DFT results

Q: What does DFT (PBEsol) give for Ta2W2Mo in Fmm2 (-1.6% uniaxial strain along [001])?
A: The mean atomic volume is 16.2 Å³/atom.

Task: estimate the DFT-LDA result for ordered W0.5Mo0.5S2 in P-6m2, hexagonal.
Answer: ΔE_f -1.23 eV/atom

Q: What does EAM (force field) give for L12 Ni3Fe (under biaxial strain of +0.8% in the (110) plane)?
A: The mean atomic volume is 10.5 Å³/atom.
Measurements on unstrained Ni3Fe (Pm-3m) find a volume of 11.14 Å³/atom (diffraction).

Q: What does DFT (PBEsol) give for Ti4Al2CN in P-3m1, trigonal (biaxially strained by +2.25% in the (0001) plane, cell otherwise fixed)?
A: The density of states N(E) averaged over approximately E_F ± 0.2 eV is 0.430 states/eV per atom, the E_strained − E_unstrained is 14.34 meV per atom and the average in-plane stress (tensile positive) is 7.492 GPa.

Task: estimate the r2SCAN+D3(BJ) result for orthorhombic antimony triselenide (under biaxial strain of -0.75% in the (100) plane).
Answer: computed E_gap 1.07 eV
In experiments on unstrained Sb2Se3 (orthorhombic, Pnma), the band gap is 1.2 eV.

Q: What does DFT (PBEsol) give for a 2D sheet of VS2 (vanadium disulfide)?
A: The average nearest-neighbor distance is 2.339 Å, the thickness between the outermost atoms is 2.974 Å, the lattice parameter a is 3.128 Å and the average V-site bond length (6 nearest neighbors) is 2.339 Å.

Task: estimate the DFT (PBE) result for Sc2AlGaO6 (scandium aluminum gallium oxide) in R3, rhombohedral (under biaxial strain of +2.4% in the (0001) plane).
Answer: E_strained − E_unstrained 14.63 meV per atom and average in-plane stress (tensile positive) 9.288 GPa

Q: What does SevenNet-l3i5 (machine-learned potential) give for GaAlO3 (gallium aluminum oxide) in R-3, rhombohedral?
A: The elastic stiffness c44 is 86.33 GPa.

Task: estimate the DFT (PBEsol) result for Ba3ZrTi2O9 (barium zirconium titanium oxide) in Amm2, orthorhombic (under biaxial strain of +1% in the (001) plane) (remark: doubtful).
Answer: harmonic mean of the directional hole effective masses 1.378 m_e

Q: What does vdW-DF-C09 give for CoPt2NiGe4 (cobalt platinum nickel germanide) in Pm, monoclinic (+0.8% strain applied along the [100] axis)?
A: The mean atomic volume is 14.8 Å³/atom.

Q: What does MS2 give for Cs2AlGaS4 (cesium aluminum gallium sulfide) in C2, monoclinic (under biaxial strain of -2.4% in the (001) plane)?
A: The computed E_gap is 3.83 eV.

Q: What does PBE+D2 give for SrH2 (strontium hydride) in Fm-3m, cubic?
A: The mean atomic volume is 16.3 Å³/atom.
In experiments on SrH2 (Pnma), the volume is 14.93 Å³/atom (293 K, diffraction).